Computed values

| compound | space group | case | experiment | method | remark | result |
|---|---|---|---|---|---|---|
| NbBiC₂ | P6₃mc | - | - | PBE+D3(BJ) | - | cell length a 3.455 Å; length of lattice vector c 14.20 Å; mass density 7.377 g/cm3; average distance from each atom to its closest neighbor 2.117 Å; minimum first-shell distance around C 2.053 Å; longest C–neighbour distance in the first coordination sphere 2.301 Å |
| delafossite copper tantalum nitride | R-3m | (10-10) in-plane biaxial strain of -0.8% | unstrained CuTaN2 (R-3m): a = 3.136, c = 17.438 Å (powder) | r2SCAN meta-GGA | - | cell length a 3.148 Å; length of lattice vector c 17.29 Å; mass density 9.208 g/cm3; average distance from each atom to its closest neighbor 1.899 Å; minimum first-shell distance around Ta 2.089 Å; longest Ta–neighbour distance in the first coordination sphere 2.099 Å |
| HgNiLaSi | Cmmm | - | - | DFT (PBE) | - | cell length a 4.238 Å; b-axis lattice constant 17.83 Å; length of lattice vector c 4.414 Å; mass density 8.488 g/cm3; average distance from each atom to its closest neighbor 2.595 Å; minimum first-shell distance around Si 2.232 Å |
| Rb2Au2I5Cl | Cm | -3% biaxial strain in the (100) plane | - | r2SCAN meta-GGA | - | cell length a 13.61 Å; b-axis lattice constant 7.794 Å; length of lattice vector c 8.371 Å; mass density 5.388 g/cm3; average distance from each atom to its closest neighbor 2.766 Å; minimum first-shell distance around Cl 2.357 Å |
| caesium-I | - | - | a = 6.13 Å (bcc, 298 K), density 1.9 g/cm³ (bcc, 293 K) | DFT (PBEsol) | - | cell length a 6.008 Å; mass density 2.035 g/cm3; average distance from each atom to its closest neighbor 5.203 Å; closest interatomic contact involving cesium 5.203 Å |
| Ge2As2Te5 | P-3m1 | - | a = 4.084, c = 17.01 Å (trigonal), density 6.3 g/cm³ (trigonal, X-ray density) | rev-vdW-DF2 | - | cell length a 4.153 Å; length of lattice vector c 16.64 Å; mass density 6.235 g/cm3; average distance from each atom to its closest neighbor 2.916 Å; minimum first-shell distance around Ge 2.954 Å; longest Ge–neighbour distance in the first coordination sphere 2.984 Å |
| W₄TaN₅ | R-3m | under 8 GPa pressure | - | DFT (PBEsol) | - | cell length a 3.180 Å; length of lattice vector c 33.97 Å; mass density 16.51 g/cm3; average distance from each atom to its closest neighbor 2.149 Å; W-site bond length averaged over the 6 nearest neighbours 2.151 Å |
| Ag₃AsSe₃ | R3c | - | a = 11.299, c = 8.759 Å (diffraction) | DFT (PBEsol) | - | cell length a 11.34 Å; length of lattice vector c 8.376 Å; mass density 6.790 g/cm3; average distance from each atom to its closest neighbor 2.493 Å; minimum first-shell distance around As 2.453 Å; longest As–neighbour distance in the first coordination sphere 2.453 Å |
| InNi₄Mn₂Sb | R-3m | (0001) in-plane biaxial strain of +1% | - | DFT (PBE) | - | cell length a 4.332 Å; length of lattice vector c 20.86 Å; mass density 8.541 g/cm3; average distance from each atom to its closest neighbor 2.592 Å; minimum first-shell distance around Mn 2.590 Å; longest Mn–neighbour distance in the first coordination sphere 3.082 Å |
| NiPdLa₂Si₄ | Amm2 | - | - | DFT (PBEsol) | - | cell length a 6.490 Å; b-axis lattice constant 3.953 Å; length of lattice vector c 11.55 Å; mass density 6.224 g/cm3; average distance from each atom to its closest neighbor 2.543 Å |
| BiSrNO₂ | I4/mcm | under 5 GPa pressure | - | DFT (PBEsol) | - | cell length a 5.816 Å; length of lattice vector c 8.370 Å; mass density 8.037 g/cm3; average distance from each atom to its closest neighbor 2.204 Å; minimum first-shell distance around N 2.092 Å; longest N–neighbour distance in the first coordination sphere 2.092 Å |
| GeSi₂N₄ | Cc | - | - | DFT (PBE) | - | cell length a 6.581 Å; b-axis lattice constant 9.398 Å; length of lattice vector c 5.724 Å; mass density 4.232 g/cm3; average distance from each atom to its closest neighbor 1.763 Å; ∠(a, c) of the conventional cell 125.0 degrees |
| B2 ZnAu | - | - | a = 3.152 Å (CsCl type (B2)) | DFT (PBE) | - | cell length a 3.181 Å; mass density 13.53 g/cm3; average distance from each atom to its closest neighbor 2.755 Å |
| NiFeB | Fmmm | - | - | DFT (PBEsol) | - | cell length a 4.148 Å; b-axis lattice constant 6.969 Å; length of lattice vector c 7.123 Å; mass density 8.088 g/cm3; average distance from each atom to its closest neighbor 2.108 Å; minimum first-shell distance around Ni 2.111 Å |
| SnGeSi2O8 | Cmm2 | +3.6% uniaxial strain along [100] | - | DFT (PBEsol) | - | cell length a 6.349 Å; b-axis lattice constant 6.299 Å; length of lattice vector c 5.701 Å; mass density 5.470 g/cm3; average distance from each atom to its closest neighbor 1.815 Å; minimum first-shell distance around Si 1.778 Å |
| lanthanum silver oxysulfide | P4/nmm | - | a = 4.05, c = 9.039 Å (single crystal, single-crystal X-ray diffraction), density 6.3 g/cm³ (directly measured, not from X-ray cell, measured density) | DFT (PBE) | - | cell length a 4.090 Å; length of lattice vector c 9.102 Å; mass density 6.432 g/cm3; average distance from each atom to its closest neighbor 2.539 Å |
| MoZr₂N₃ | P-3m1 | under uniaxial strain of -0.8% in the [0001] direction | - | DFT (PBEsol) | - | cell length a 3.190 Å; length of lattice vector c 7.510 Å; mass density 8.041 g/cm3; average distance from each atom to its closest neighbor 2.213 Å; minimum first-shell distance around Zr 2.223 Å; longest Zr–neighbour distance in the first coordination sphere 2.271 Å |
| HgZnS2 | P63mc | - | - | r2SCAN meta-GGA | - | cell length a 3.974 Å; length of lattice vector c 26.50 Å; mass density 6.049 g/cm3; average distance from each atom to its closest neighbor 2.388 Å; minimum first-shell distance around S 2.313 Å; longest S–neighbour distance in the first coordination sphere 2.540 Å |
| Co₅SiC₂ | I4/mcm | - | - | DFT (PBE) | - | cell length a 5.548 Å; length of lattice vector c 9.559 Å |
| Na2CO3 | C2/m | -1.2% biaxial strain in the (001) plane | Na2CO3 (C2/m): a = 8.92, b = 5.245, c = 6.05 Å (single crystal, 295 K, single-crystal X-ray diffraction, on the paper's own axes); unstrained Na2CO3 (C2/m): density 2.533 g/cm³ | DFT (PBE) | - | cell length a 8.851 Å; b-axis lattice constant 5.275 Å; length of lattice vector c 6.218 Å; mass density 2.479 g/cm3; average distance from each atom to its closest neighbor 1.683 Å; minimum first-shell distance around Na 2.305 Å |
| Zr₂SrCaO₆ | P4/mmm | under 5 GPa pressure | - | DFT (PBEsol) | - | cell length a 4.078 Å; length of lattice vector c 8.156 Å; mass density 4.972 g/cm3; average distance from each atom to its closest neighbor 2.203 Å; minimum first-shell distance around O 2.023 Å; longest O–neighbour distance in the first coordination sphere 2.055 Å |
| Ga₂In₆Te₃Se₅ | Pm | - | - | r2SCAN+D3(BJ) | - | cell length a 7.053 Å; b-axis lattice constant 4.060 Å; length of lattice vector c 17.17 Å; mass density 5.424 g/cm3; average distance from each atom to its closest neighbor 2.633 Å; ∠(a, c) of the conventional cell 90.05 degrees |
| Cu2PbO2 | C2/c | -0.75% biaxial strain in the (001) plane | Cu2PbO2 (C2/c): a = 8.223, b = 8.289, c = 6.015 Å (diffraction, on the paper's own axes) | DFT (PBE) | - | cell length a 8.206 Å; b-axis lattice constant 8.381 Å; length of lattice vector c 6.134 Å; mass density 7.806 g/cm3; average distance from each atom to its closest neighbor 1.959 Å; minimum first-shell distance around Cu 1.874 Å |
| Ir₂TiHfSi₄ | Pm | - | - | r2SCAN meta-GGA | - | cell length a 4.680 Å; b-axis lattice constant 3.879 Å; length of lattice vector c 6.484 Å; mass density 10.20 g/cm3; average distance from each atom to its closest neighbor 2.415 Å; ∠(a, c) of the conventional cell 90.78 degrees |
| HgMnPb₂O₄ | P4/mmm | - | - | DFT (PBE) | - | cell length a 3.762 Å; length of lattice vector c 10.31 Å; mass density 8.356 g/cm3; average distance from each atom to its closest neighbor 2.256 Å; minimum first-shell distance around Hg 3.224 Å; longest Hg–neighbour distance in the first coordination sphere 3.224 Å |
| NiRuSi₄ | R-3m | under 2.5 GPa pressure | - | DFT (PBEsol) | - | cell length a 3.840 Å; length of lattice vector c 19.31 Å; mass density 5.496 g/cm3; average distance from each atom to its closest neighbor 2.339 Å; minimum first-shell distance around Ni 2.313 Å; longest Ni–neighbour distance in the first coordination sphere 2.352 Å |
| alpha-quartz-type gallium orthoarsenate | P3₁21 | under uniaxial strain of -0.8% in the [11-20] direction | unstrained GaAsO4 (hexagonal, P3121): density 4.2 g/cm³ (calculated from X-ray cell); unstrained GaAsO4 (α-quartz structure, P3121): a = 4.986, c = 11.375 Å (173 K, diffraction) | DFT (PBEsol) | - | cell length a 5.005 Å; length of lattice vector c 11.51 Å; mass density 4.186 g/cm3; average distance from each atom to its closest neighbor 1.728 Å; minimum first-shell distance around Ga 1.835 Å; longest Ga–neighbour distance in the first coordination sphere 1.844 Å |
| W₂V₂ZrHf | Pmma | - | - | DFT-LDA | - | cell length a 5.189 Å; b-axis lattice constant 5.210 Å; length of lattice vector c 7.307 Å; mass density 12.43 g/cm3; average distance from each atom to its closest neighbor 2.732 Å |
| Mn₃CdTe₄ | P-3m1 | under uniaxial strain of +1% in the [11-20] direction | - | DFT (PBE) | not the ground state | cell length a 4.240 Å; length of lattice vector c 12.66 Å; mass density 6.593 g/cm3; average distance from each atom to its closest neighbor 2.885 Å; minimum first-shell distance around Mn 2.842 Å; longest Mn–neighbour distance in the first coordination sphere 2.957 Å |
| lead zirconate titanate 50/50 | R3m | - | - | DFT (PBE) | - | cell length a 5.777 Å; length of lattice vector c 14.39 Å; mass density 7.778 g/cm3; average distance from each atom to its closest neighbor 2.067 Å |
| Ni₃Co₄Mn | P-4m2 | under uniaxial strain of +1% in the [001] direction | - | DFT (PBE) | - | cell length a 3.542 Å; length of lattice vector c 7.120 Å; mass density 8.679 g/cm3; average distance from each atom to its closest neighbor 2.481 Å; minimum first-shell distance around Mn 2.504 Å; longest Mn–neighbour distance in the first coordination sphere 2.552 Å |
| Ti₃WHfC₅ | R3m | (0001) in-plane biaxial strain of -1.5% | - | DFT (PBE) | - | cell length a 3.067 Å; length of lattice vector c 38.54 Å; mass density 8.978 g/cm3; average distance from each atom to its closest neighbor 2.175 Å; minimum first-shell distance around C 2.159 Å; longest C–neighbour distance in the first coordination sphere 2.277 Å |